crystal & space group & case & method & remark & result & expt. \\
\hline
tetragonal Hg₂Cd₃SeS₄ & I4̄m2 & - & HSE06 & - & computed least direct gap 1.01 eV & - \\
tetragonal SrAu₂O₄ & I4₁/a & - & HSE06 & - & computed least direct gap 3.27 eV; computed band gap with spin-orbit coupling 3.14 eV & - \\
CdZn3Te4 & P-43m & - & HSE06+D3 & - & computed least direct gap 2.15 eV; computed band gap with spin-orbit coupling 1.84 eV; density 5.87 g/cm³; energy above competing phases 10 meV/atom & - \\
monoclinic HfZrO₄ & P2₁/c & - & HSE06 & - & computed least direct gap 5.39 eV & - \\
ThNF & R-3m & - & HSE06 & - & computed least direct gap 3.29 eV & band gap 3.0 eV (approximate experimental value) \\
elpasolite Cs₂LiLuCl₆ & - & - & HSE06 & - & computed least direct gap 6.77 eV; computed band gap with spin-orbit coupling 6.70 eV; density 3.80 g/cm³; energy above competing phases -2 meV/atom & - \\
rhombohedral Sb₂S₃ & R3̄m & - & HSE06 & - & computed least direct gap 0.83 eV & Sb2S3 (Pnma): smallest direct gap 1.72 eV (single crystal, optical absorption) \\
LaPtO3 & P21/c & - & HSE06 & - & computed least direct gap 2.52 eV & - \\
triclinic CuNbO₃F & P1̄ & - & r2SCANh & - & computed least direct gap 3.43 eV; density 4.98 g/cm³; energy above competing phases 4 meV/atom & - \\
cubic Sr₂Ge & Fm3̄m & no spin & B3LYP & - & computed least direct gap 1.35 eV; density 3.58 g/cm³ & - \\
Tm2Ti2O7 & Fd-3m & - & HSE06 & 4f levels left out & computed least direct gap 4.52 eV; computed band gap with spin-orbit coupling 4.51 eV & - \\
CdGa4As4S & R3m & - & HSE06 & - & computed least direct gap 1.23 eV; computed band gap with spin-orbit coupling 1.12 eV & - \\